1. Fe2Al in I41/amd, (110) surface, 6.3 Å film: GGA-PBEsol net magnetic moment μ 1.45 Bohr magnetons per atom
2. Pt$_2$MnO$_6$ in P$\bar{3}$1m, No. 162: PBEsol+SOC net magnetic moment μ 0.33 Bohr magnetons per atom
3. honeycomb layered Na$_3$SbCo$_2$O$_6$: r²SCAN+rVV10 net magnetic moment μ 0.50 Bohr magnetons per atom
4. SnCo$_8$(100) surface in I4/mmm, No. 139, 11.3 Å thick film: HSE06 (remark: doubtful: the run may have ended in a false, metastable or unconverged electronic or spin state) net magnetic moment μ 1.67 Bohr magnetons per atom
5. AlPrGe in I4$_1$md, No. 109: r²SCAN net magnetic moment μ 0.77 Bohr magnetons per atom [observed: net moment = 0.767 μB/atom (along c, at a low temperature, from the magnetisation, on a single crystal)]
6. 1T-NiLi$_2$O$_2$: HSE06 net magnetic moment μ 0.40 Bohr magnetons per atom
7. Co$_3$La$_3$Sb(0001) surface in P6$_3$/m, No. 176, 4.2 Å thick film: HSE06 net magnetic moment μ 0.14 Bohr magnetons per atom
8. Ga$_3$MnLa$_3$Ge$_2$ in P$\bar{6}$2m, No. 189: HSE06 (remark: not the ground state) net magnetic moment μ 0.42 Bohr magnetons per atom